Computed values

Formula & Space group & Case & experimental value & Theory & Volume [Å³ per atom] \\
\hline
tetragonal ordered Al$_{0.5}$Ga$_{0.5}$P & P$\bar{4}$m2 & - & - & PBEsol+D3 & 20.3 \\
trigonal AlGaInSb$_3$ & P3m1 & - & - & PBEsol & 30.8 \\
LaSb5O12 & R-3m & - & volume 13.96 Å³/atom (293 K, diffraction) & CHGNet 0.3.0+D3(BJ) (machine-learned potential) & 14.0 \\
rhombohedral Ni$_3$TeP$_3$Cl$_3$ & R3 & +0.8% uniaxial strain along [0001] & - & LDA & 19.5 \\
Cd2ZnSe3 & I-4m2 & - & - & Stillinger-Weber (force field) & 25.9 \\
tetragonal Ta$_2$O$_5$ (tantalum pentoxide) & I4/mmm & at 2.5 GPa & Ta2O5 (Pmmm) at ambient pressure: volume 12.73 Å³/atom (diffraction) & PET-OMAD-S+D3(BJ) (machine-learned potential) & 18.4 \\
orthorhombic Na$_5$CsS$_6$ & Amm2 & - & - & PET-MAD-S 1.6 (machine-learned potential) & 26.1 \\
hexagonal VTa$_2$N$_3$ & P$\bar{6}$ & - & - & PBEsol & 10.5 \\
trigonal ordered In$_{0.375}$Ga$_{0.625}$Te$_{0.375}$Se$_{0.625}$ & P3m1 & +1.5% biaxial strain in the (0001) plane & - & PBE+D3(BJ) & 28.7 \\
diamond-cubic Ge & Fd-3m & at 2.5 GPa & Ge (Fd-3m) at ambient pressure: volume 22.64 Å³/atom (298 K, diffraction) & GFN1-xTB (tight binding) & 23.6 \\
tetragonal GeBiSbSe$_4$ & I$\bar{4}$m2 & - & - & PBE & 27.4 \\
ScAl5N6 & R3 & +2% biaxial strain in the (11-20) plane & - & PET-OMAD-S (machine-learned potential) & 11.3 \\
orthorhombic Ag$_2$RbI$_3$ & Cmcm & - & - & PBEsol & 37.1 \\
orthorhombic ZnCuSc & Cmcm & - & - & r2SCAN+rVV10 & 15.8 \\
monoclinic ordered Nb$_{0.5}$Ta$_{0.5}$W & P2/m & -1.6% biaxial strain in the (001) plane & - & PET-OMat-S (machine-learned potential) & 16.9 \\
half-Heusler NiMnSb & F-43m & - & volume 17.35 Å³/atom (diffraction) & PBE & 17.1 \\